{"formula": "monazite CePO4", "xc": "DFT (r2SCAN)", "spin moment of Ce [μB]": 0.95}
{"formula": "CeIn3", "sg": "Pm-3m, cubic", "xc": "DFT (r2SCAN)", "spin moment of Ce [μB]": 0.96, "expt.": "ordered moment 0.6 μB (for Ce, neutron scattering)"}
{"formula": "C15 CePt2", "xc": "revPBE+D3", "spin moment of Ce [μB]": 0.70}
{"formula": "Ce3Pd3Bi4", "sg": "I-43d, cubic", "xc": "revTPSS", "spin moment of Ce [μB]": 0.00}